We ran r2SCAN+D3(BJ) on CH3F2NOS (P-1) (-1% biaxial strain in the (100) plane) and found that its cell volume per atom is 11.0 A^3/atom.
When BaSrSbI (R3m) is calculated with GGA-PBEsol, the cell volume per atom is 41.0 A^3/atom.
We ran WC on ZnHfO3 (Amm2) and found that its cell volume per atom is 16.9 A^3/atom.
When Mg2Cd3ZnO6 (P2/m) (-0.5% uniaxial strain along [010]) is calculated with r²SCAN, the cell volume per atom is 11.9 A^3/atom.
We ran MACE-MPA-0 (machine-learned potential) on strontium lanthanum gallate (I4mm) and found that its cell volume per atom is 13.6 A^3/atom.
We ran GGA-PBEsol on Bi3O4I (P4/mmm) and found that its cell volume per atom is 18.8 A^3/atom.
We ran r²SCAN on Ba3HfSnO7 (I4mm) and found that its cell volume per atom is 15.6 A^3/atom.
When B3 beryllium telluride (+1.2% uniaxial strain along [110]) is calculated with LDA, the cell volume per atom is 21.6 A^3/atom.
When β-NaFeO2-type zinc germanium nitride is calculated with GGA-PBEsol, the cell volume per atom is 11.4 A^3/atom. When it is measured, the volume is 11.40 Å³/atom (diffraction).
When zinc telluride (P63/mmc) (at 4 GPa) is calculated with r²SCAN, the cell volume per atom is 26.7 A^3/atom. Measurements on ZnTe (F-43m) at ambient pressure find a volume of 28.22 Å³/atom (diffraction).
When PrMgPO (R-3m) is calculated with GGA-PBEsol, the cell volume per atom is 18.3 A^3/atom.
When Sn2ZrSSe5 (P3m1) is calculated with rev-vdW-DF2, the cell volume per atom is 26.0 A^3/atom.
We ran GFN1-xTB (tight binding) on Ge3Si2C (P3m1) and found that its cell volume per atom is 19.8 A^3/atom.
We ran MACE-MPA-0 (machine-learned potential) on gallium niobate (P1) (P1 order with 62% unlike pairs) and found that its cell volume per atom is 13.1 A^3/atom. Measurements on GaNbO4 (C2) find a volume of 12.59 Å³/atom (diffraction).
We ran SevenNet-0 (machine-learned potential) on AgSnBi (F-43m) and found that its cell volume per atom is 28.3 A^3/atom.
We ran GGA-PBEsol on Mn3Co3Ni (I4mm) (remark: not the ground state) and found that its cell volume per atom is 10.1 A^3/atom.
We ran PET-MAD-S 1.6 (machine-learned potential) on ZnHfN2 (I41/amd) and found that its cell volume per atom is 11.2 A^3/atom.
When NaAuS2 (C2/m) is calculated with MACE-MPA-0 (machine-learned potential), the cell volume per atom is 24.5 A^3/atom.
When Al3B3As4Sb2 (P3m1) is calculated with MACE-MPA-0 (machine-learned potential), the cell volume per atom is 20.2 A^3/atom.
We ran GGA-PBEsol on ZnAu5P (P4/mmm) and found that its cell volume per atom is 17.0 A^3/atom.
When Pd2CuSn (Fm-3m) is calculated with AM05, the cell volume per atom is 15.1 A^3/atom.
When CdIn2SnAs3P (Cm) (Cm order with 50% unlike pairs) is calculated with PET-OMAD-S (machine-learned potential), the cell volume per atom is 27.4 A^3/atom.
When Pt2Ni3Al5 (P2/m) (+2.4% uniaxial strain along [001]) is calculated with PET-OMat-S (machine-learned potential), the cell volume per atom is 13.2 A^3/atom.
We ran HSE on MoPtAl (Cmmm) and found that its cell volume per atom is 15.1 A^3/atom.